[DFT (r2SCAN)] triclinic Co1 Mg1 Y3 in P-1: magnetic moment = 0.0 μB per atom
[DFT (r2SCAN)] trigonal Co2 Eu3 H12 in P-3m1: magnetic moment = 1.2 μB per atom
[DFT (r2SCAN)] L10 CoPt in P4/mmm: magnetic moment = 1.2 μB per atom [observed: net moment 1.2 μB/atom]
[r2SCAN+U+rVV10] RbAgCoCl6 in C2: magnetic moment = 0.0 μB per atom